DFT results

trigonal Al2GaPN2 (space group #156)
functional: PBEsol
lowest zone-center optical phonon frequency (negative if imaginary): 107.4 1/cm

tetragonal Ag2BaTe2 (space group #139)
functional: r2SCAN-L
volume per atom: 30 Å³ per atom

3R-niobium disulfide
functional: HSE06+D3(BJ)
lowest zone-center optical phonon frequency (negative if imaginary): 237.3 1/cm

alpha-tin monosulfide (space group #62), P = 4.5 GPa
functional: PBEsol
remark: without LO-TO splitting
highest-frequency Γ mode without LO–TO splitting: 284 1/cm

orthorhombic PtCs2F2Br2 (space group #25)
functional: DD-r2SCANH
computed minimum direct band gap: 5.644 eV

Ba4N2HBr (space group R-3m), -0.75% biaxial strain in the (0001) plane
functional: PBEsol
remark: doubtful
average ε∞: 6.297
zero-frequency electronic refractive index (directional average): 2.509

trigonal Sc2LaNSe2 (space group #164)
functional: HSE06
volume per atom: 19 Å³ per atom

rhombohedral RuV2Ti2 (space group #166)
functional: r2SCAN
ΔEf: -0.2 eV atom⁻¹

orthorhombic TiKF5 (space group #71)
functional: HSE06
computed energy gap: 6.4 eV

Ga3AlN3As (space group Pm)
functional: r2SCAN
remark: without LO-TO splitting
highest-frequency Γ mode without LO–TO splitting: 632 1/cm

tetragonal ordered Mg0.5Cd0.5Se (space group #115)
functional: AM05
computed energy gap: 1.5 eV

hexagonal ScSeH (space group #187)
functional: r2SCAN
volumetric mass density: 4.954 g/cm³
average nearest-neighbor distance ⟨dNN⟩: 2.320 Å
cell length a: 3.612 Å
c-axis length: 3.706 Å
average distance from the Se site to its 12 nearest neighbors: 2.790 Å

rhombohedral ordered Cd0.75Zn0.25Se0.25Te0.75 (space group #160), biaxial ε∥ = -2.25%, (10-10) plane
functional: optB88-vdW
elastic strain energy: 6.562 meV per atom
⟨σ∥⟩ (tension positive): -1.400 GPa

trigonal SnSiC (space group #164), uniaxially strained by +1.5% along [1-100]
functional: SevenNet-0 (machine-learned potential)
remark: without LO-TO splitting
highest-frequency Γ mode without LO–TO splitting: 1214 1/cm

hexagonal zirconium monoxide (space group #189)
functional: HSE06
volume per atom: 13 Å³ per atom
experimental value: ZrO (Fm-3m): volume 12.33 Å³/atom (diffraction)

monoclinic WOBr2I2 (space group #12)
functional: rVV10
bulk modulus B0: 31 GPa

tetragonal MnCdP (space group #129)
functional: HSE06
computed energy gap: 0.0 eV

CoAl2 (space group I4/mmm)
functional: LDA
remark: without LO-TO splitting
highest-frequency Γ mode without LO–TO splitting: 475 1/cm

tetragonal AlB4N5 (space group #82)
functional: DSH
computed energy gap: 6.0 eV

orthorhombic AgPdZr4 (space group #65)
functional: rev-vdW-DF2
volume per atom: 21 Å³ per atom

tetragonal GaCu2BS4 (space group #82)
functional: HSE06
volume per atom: 16 Å³ per atom

tetragonal sodium telluride (space group #129)
functional: PET-OMAD-S (machine-learned potential)
volume per atom: 29 Å³ per atom
experimental value: Na2Te (Fm-3m): volume 32.42 Å³/atom (diffraction)

rhombohedral NaBrCl2 (space group #166)
functional: r2SCAN
remark: doubtful: it relaxed to a cell whose proportions differ from the given one's by over 8%
ΔEf: -1.0 eV atom⁻¹

monoclinic AgCsO2 (space group #15)
functional: SevenNet-l3i5+D3(BJ) (machine-learned potential)
Voigt–Reuss–Hill shear modulus: 9.36 GPa
polycrystalline Young's modulus (Hill): 25.14 GPa
polycrystalline Poisson's ratio ν (Hill average): 0.343
vL (polycrystal): 2.917 km s⁻¹
shear sound speed (polycrystalline): 1.427 km s⁻¹
elastic-constant Debye temperature TD: 164.0 K

KLaHf2O6 (space group P4/mmm)
functional: mBEEF
computed energy gap: 3.8 eV

cubic SnZnTi6 (space group #200)
functional: PBEsol
room-temperature resistivity: 74 μΩ cm

tetragonal RhLaGe3 (space group #107)
functional: PBEsol
volume per atom: 19 Å³ per atom

orthorhombic TiAg2Li2S4 (space group #21)
functional: r2SCAN
volumetric mass density: 3.061 g/cm³
average nearest-neighbor distance ⟨dNN⟩: 2.380 Å
cell length a: 5.912 Å
lattice constant b: 12.47 Å
c-axis length: 5.971 Å
average distance from the Li site to its 18 nearest neighbors: 3.665 Å

TiNi2As2 (space group P-3m1)
functional: PET-OMat-S (machine-learned potential)
ΔEf: -0.5 eV atom⁻¹

rhombohedral ordered Mg0.4Zn0.6S0.2Se0.8 (space group #160), biaxial ε∥ = -1.6%, (10-10) plane
functional: PET-OMat-S (machine-learned potential)
lowest zone-center optical phonon frequency (negative if imaginary): 33.92 1/cm

orthorhombic ordered Hf0.5Ti0.5WO4 (space group #44)
functional: TASK
near-Fermi-level density of states (DOS, window half-width ≈ 0.4 eV): 0.313 states/eV per atom

SiC (space group Cmmm)
functional: rev-vdW-DF2
volume per atom: 15 Å³ per atom
experimental value: SiC (27-layer polytype, R3m): volume 10.34 Å³/atom (diffraction)